Calculated properties

| crystal | symmetry | case | expt. | theory | remark | result |
|---|---|---|---|---|---|---|
| gallium orthoniobate | No. 26 | v_{Ga} (q = 0), 24-atom cell | - | PBE0@PBE | - | calculated largest spacing between adjacent energy levels near the Fermi level 3.868 eV; calculated HOMO-LUMO gap 3.868 eV; total magnetic moment per cell 1 Bohr magnetons; maximum local spin moment 0.379 Bohr magnetons |
| SnSi4C5 | No. 8 | - | - | r²SCAN+rVV10 | - | calculated largest spacing between adjacent energy levels near the Fermi level 1.296 eV; calculated HOMO-LUMO gap 1.296 eV |
| InGaAlP3 | No. 8 | v_{P} (q = 0) (next to 1 Al, 2 Ga and 1 In), under +1.6% of biaxial strain in the (100) plane (on the ordered crystal's own axes), 36-atom cell | - | HSE | doubtful | calculated largest spacing between adjacent energy levels near the Fermi level 1.483 eV; total magnetic moment per cell 0.000 Bohr magnetons; maximum local spin moment 0.000 Bohr magnetons |
| Ge3Si3N8 | No. 146 | Al_{Ge}, 1 in 6 | - | PBE+D3 | - | calculated largest spacing between adjacent energy levels near the Fermi level 3.417 eV; calculated HOMO-LUMO gap 0.000 eV |
| calcium carbodiimide | No. 166 | v_{Ca} (q = 0), 32-atom cell | - | r²SCANh | - | calculated largest spacing between adjacent energy levels near the Fermi level 4.308 eV; calculated HOMO-LUMO gap 0.000 eV |
| Cd2HgZnS4 | No. 156 | v_{S} (q = 0) (next to 1 Cd and 3 Hg), 32-atom cell | - | HSE06@PBE | - | calculated largest spacing between adjacent energy levels near the Fermi level 1.684 eV; calculated HOMO-LUMO gap 1.684 eV |
| aluminum(III) oxide | No. 160 | v_{O} (q = 0) (site 2 of 3), 35-atom cell | undoped Al2O3 (α (sapphire), R-3c): band gap 8.8 eV | DFT-LDA | - | calculated largest spacing between adjacent energy levels near the Fermi level 3.144 eV; calculated HOMO-LUMO gap 3.144 eV |
| Li5TiP3 | No. 2 | Li_{i} (q = 0), 36-atom cell | - | HSE | - | calculated largest spacing between adjacent energy levels near the Fermi level 1.164 eV; calculated HOMO-LUMO gap 0.000 eV |
| MgCd3Zn4O8 | No. 156 | Ni_{Zn} (site 2 of 2), 25% Ni | - | rSCAN | - | calculated largest spacing between adjacent energy levels near the Fermi level 0.334 eV; calculated HOMO-LUMO gap 0.000 eV |
| wurtzite beryllium monoxide | No. 186 | O_{i} (q = 0), 36-atom cell | undoped BeO (wurtzite, P63mc): band gap 10.6 eV | HSE06@PBE | - | calculated largest spacing between adjacent energy levels near the Fermi level 8.426 eV; calculated HOMO-LUMO gap 8.426 eV |
| rhombohedral barium metatitanate | No. 160 | F_{O}, 1 in 21 | undoped BaTiO3 (perovskite, P4mm): band gap 3.22 eV | r²SCAN+rVV10 | - | calculated largest spacing between adjacent energy levels near the Fermi level 2.298 eV; calculated HOMO-LUMO gap 0.000 eV |
| 15R-zinc monosulfide | No. 160 | Au_{Zn} (site 4 of 5), 20% Au | undoped ZnS (phase not stated): band gap 3.54 eV (bulk) | GGA-PBEsol | - | calculated largest spacing between adjacent energy levels near the Fermi level 0.466 eV; calculated HOMO-LUMO gap 0.000 eV |